Formula; Space group; System; Functional; Remark; Result; measured
HfRhCuZn; I-4m2; -; r²SCAN; -; "N(E) within ~0.2 eV of EF 0.351 states/eV per atom; average electron speed at the Fermi level 2.780 10⁵ m/s; orientationally averaged unscreened plasma frequency 2.499 eV; Drude ħω_p (ab-plane component) 2.896 eV; c-axis Drude plasma frequency 1.402 eV; (ρλ)_avg over directions 36.08 10⁻¹⁶ Ω m²"; -
Ti2B; R3m; -; r²SCAN; without LO-TO splitting; ω_max(Γ) 960 cm-1; -
AgAlSiSe4; I-4; -; r²SCAN; -; V/N 25.5 Å³ per atom; -
BiTeF; R-3m; -; PET-MAD-S 1.6 (machine-learned potential); -; bulk modulus K 55 GPa; -
Ga5Sb3Se3; Pmm2; -; PBEsol; -; "Voigt–Reuss–Hill shear modulus 18.61 GPa; VRH-averaged elastic modulus E 47.30 GPa; Hill-averaged Poisson ratio 0.271; longitudinal wave speed cL in a polycrystal 3.377 km/s; aggregate shear-wave velocity VS 1.894 km/s; ΘD (elastic) 207.5 K"; -
TaAs; R3m; -; PBEsol; -; "ρλ figure of merit for basal-plane transport 16.50 10⁻¹⁶ Ω m²; ρλ along the c-axis 34.82 10⁻¹⁶ Ω m²"; -
ordered Sc0.25Ga0.25Al0.5N; P3m1; under uniaxial strain of +1% in the [0001] direction, other dimensions fixed; r²SCAN0; -; theoretical lowest direct band-gap energy E_dir 5.239 eV; -
CdP2; P6_3/mmc; -; HSE06; -; V/N 22.3 Å³ per atom; CdP2 (Pna21): volume = 23.07 Å³/atom (diffraction)